Calculated properties

copper tetracyanonickelate (Cmcm, orthorhombic) by r2SCAN+rVV10 → calculated minimum vertical gap between the valence and conduction bands 1.21 eV [experiment: band gap 2.7 eV (powder, diffuse reflectance edge)]
Al2SbAs (P-4m2, tetragonal) by DFT-HSE06 → calculated minimum vertical gap between the valence and conduction bands 1.33 eV, calculated band gap with SOC 1.14 eV, calculated lowest direct bandgap including spin-orbit interaction 1.14 eV
CoCu2Br4 (I-42m, tetragonal) by r2SCAN+U+rVV10 → calculated minimum vertical gap between the valence and conduction bands 1.49 eV
Na7O2I3 (I4/mmm, tetragonal) by DFT-HSE06 → calculated minimum vertical gap between the valence and conduction bands 3.56 eV, calculated band gap with SOC 3.50 eV, calculated lowest direct bandgap including spin-orbit interaction 3.50 eV
C13H10N2O3 (P-1) by r2SCAN+rVV10 → calculated minimum vertical gap between the valence and conduction bands 2.09 eV
Pb3UO6 (Pnma) by DFT-HSE06 → calculated minimum vertical gap between the valence and conduction bands 2.85 eV, calculated band gap with SOC 2.64 eV
barium metasilicate (R-3m, rhombohedral) by DFT-HSE06 → calculated minimum vertical gap between the valence and conduction bands 5.59 eV, calculated band gap with SOC 5.32 eV
cadmium pertechnetate (P-3m1, trigonal) by DFT-HSE06 → calculated minimum vertical gap between the valence and conduction bands 4.74 eV, calculated band gap with SOC 4.71 eV
K2Cd2Ge2O7 (P-31m) by DFT-HSE06 → calculated minimum vertical gap between the valence and conduction bands 3.96 eV, calculated band gap with SOC 3.67 eV
Tl2UO4 (I4/mmm) by DFT-HSE06 → calculated minimum vertical gap between the valence and conduction bands 3.36 eV, calculated band gap with SOC 2.58 eV, calculated lowest direct bandgap including spin-orbit interaction 3.19 eV
SrBa3Si2O8 (P-3m1, trigonal) by DFT-r2SCAN → calculated minimum vertical gap between the valence and conduction bands 5.29 eV
delafossite RhAgO2 (R-3m, rhombohedral) by DFT-HSE06 → calculated minimum vertical gap between the valence and conduction bands 2.45 eV, calculated band gap with SOC 2.11 eV [experiment: optical gap 1.7 eV (the onset of absorption, at an unstated temperature, by diffuse reflectance, on a powder in KBr)]
Ce2CsBr7 (Pnma, orthorhombic) by DFT-HSE06 → calculated minimum vertical gap between the valence and conduction bands 4.34 eV
C13H17Cl2NO (P21) by DFT-HSE06 → calculated minimum vertical gap between the valence and conduction bands 5.11 eV, calculated band gap with SOC 5.08 eV
NpLiKBr6 (P-31c, trigonal) by DFT-HSE06 → calculated minimum vertical gap between the valence and conduction bands 3.19 eV
NpPb2KO6 (C2/m, monoclinic) by DFT-r2SCAN → calculated minimum vertical gap between the valence and conduction bands 1.25 eV, calculated band gap with SOC 1.04 eV
C18H18INOS (P-1, triclinic) by r2SCAN+rVV10 → calculated minimum vertical gap between the valence and conduction bands 1.76 eV, calculated band gap with SOC 1.54 eV
octalithium silicate (P63cm, hexagonal) by DFT-HSE06 → calculated minimum vertical gap between the valence and conduction bands 6.46 eV, calculated band gap with SOC 6.45 eV
C22H24CuN6O10 (P-1, triclinic) by DFT-HSE06 → calculated minimum vertical gap between the valence and conduction bands 4.12 eV
FeCoSbO6 (P-31c, trigonal) by DFT-HSE06 → calculated minimum vertical gap between the valence and conduction bands 1.94 eV, calculated band gap with SOC 1.94 eV
Cu3AmS3 (P-31m) by DFT-HSE06 → calculated minimum vertical gap between the valence and conduction bands 0.75 eV
vanadium monoxide (Pmmn, orthorhombic) by GW (G₀W₀@r2SCAN) → calculated minimum vertical gap between the valence and conduction bands 2.69 eV, calculated band gap with SOC 2.34 eV, VBM quasiparticle weight Z 0.69, quasiparticle weight at the conduction band minimum 0.78
U2Cs2S5 (Cmce, orthorhombic) by DFT-HSE06 → calculated minimum vertical gap between the valence and conduction bands 1.98 eV
Ni3Cs2Te4 (Fmmm, orthorhombic) by DFT-HSE06 → calculated minimum vertical gap between the valence and conduction bands 1.71 eV, calculated band gap with SOC 1.36 eV, calculated lowest direct bandgap including spin-orbit interaction 1.68 eV